Computed values

Fe<sub>9</sub>Pt<sub>2</sub>Ge (space group Cmmm, #65) was studied in GGA-PBE, where its magnetization M equals 1.92 Bohr magnetons per atom. Within PBE+U, Eu<sub>2</sub>Sn<sub>3</sub>Ge<sub>4</sub> (space group Cmce, #64) is found to have a magnetization M of 1.58 Bohr magnetons per atom. CaNiCl<sub>5</sub> (space group C2/c, #15) was studied in GGA-PBE, where its magnetization M equals 0.04 Bohr magnetons per atom. CaMn<sub>4</sub>O<sub>8</sub> (space group R-3m, #166) (-1% biaxial strain in the (0001) plane) was studied in GGA-PBE, where its magnetization M equals 0.77 Bohr magnetons per atom. Within GGA-PBE, TiWCN (space group P3m1) (-2% uniaxial strain along [0001]) is found to have a magnetization M of 0.18 Bohr magnetons per atom. Within WC, Fe2Cu2InAl (space group P-6m2) (at 5 GPa) is found to have a magnetization M of 0.71 Bohr magnetons per atom. Within RPBE, cubic perovskite barium ruthenium trioxide (space group Pm-3m, #221) is found to have a magnetization M of 0.42 Bohr magnetons per atom. When it is measured, the saturation moment per atom is 0.16 μB (3C cubic perovskite). Ca<sub>3</sub>FeN<sub>3</sub> (space group P6<sub>3</sub>/m, #176) (+1% biaxial strain in the (0001) plane, other dimensions held) was studied in GGA-PBEsol, where its magnetization M equals 0.00 Bohr magnetons per atom. Ti<sub>2</sub>Mo<sub>2</sub>CN<sub>3</sub> (space group P3m1, #156) (-1.5% uniaxial strain along [0001]) was studied in GGA-PBE (remark: doubtful), where its magnetization M equals 0.15 Bohr magnetons per atom. Within GGA-PBEsol, Mn<sub>5</sub>FeGe<sub>2</sub> (space group Amm2, #38) is found to have a magnetization M of 1.15 Bohr magnetons per atom. Within PBE+U, K<sub>2</sub>V<sub>2</sub>O<sub>3</sub>F<sub>2</sub> (space group C2/m, #12) is found to have a magnetization M of 0.00 Bohr magnetons per atom. CrTi<sub>6</sub>C<sub>4</sub>Al (space group P-6m2, #187) (+0.5% biaxial strain in the (0001) plane) was studied in GGA-PBEsol, where its magnetization M equals 0.18 Bohr magnetons per atom. Mo<sub>9</sub>PtCoCu (space group P4mm, #99) was studied in LDA, where its magnetization M equals 0.02 Bohr magnetons per atom. Cd<sub>2</sub>Mn<sub>3</sub>O<sub>8</sub> (space group C2/m, #12) (on the lattice of Zn2Mn3O8) was studied in GGA-PBEsol, where its magnetization M equals 0.69 Bohr magnetons per atom. HfNbTi<sub>2</sub>O<sub>8</sub> (space group Cmmm, #65) was studied in TPSS, where its magnetization M equals 0.08 Bohr magnetons per atom. Within GGA-PBEsol, HfTaTi2O8 (space group Cmmm) is found to have a magnetization M of 0.08 Bohr magnetons per atom. Within rVV10, RhNi (space group R-3m) is found to have a magnetization M of 0.61 Bohr magnetons per atom. Tl<sub>4</sub>TiCrO<sub>6</sub> (space group C2/c, #15) was studied in r²SCAN, where its magnetization M equals 0.25 Bohr magnetons per atom. Within GGA-PBE, FeCo7 (space group Fmmm) (-3% biaxial strain in the (010) plane) is found to have a magnetization M of 1.75 Bohr magnetons per atom. A two-dimensional crystal of CrTaSe<sub>4</sub> (+0.8% uniaxial strain along a shortest lattice vector) was studied in optB88-vdW, where its magnetization M equals 0.44 Bohr magnetons per atom. Ni<sub>2</sub>N<sub>2</sub>O<sub>7</sub> (space group C2/m, #12) was studied in r²SCAN, where its magnetization M equals 0.00 Bohr magnetons per atom. Within HSE06, CdMn<sub>2</sub>Te<sub>3</sub> (space group P3m1, #156) is found to have a magnetization M of 0.00 Bohr magnetons per atom. Within r²SCAN, Mn<sub>2</sub>TiSnO<sub>6</sub> (space group R3, #146) (on the lattice of Mn2ZrSnO6) is found to have a magnetization M of 0.00 Bohr magnetons per atom. BiRuV2O6 (space group R3) was studied in WC (remark: not the ground state), where its magnetization M equals 0.01 Bohr magnetons per atom.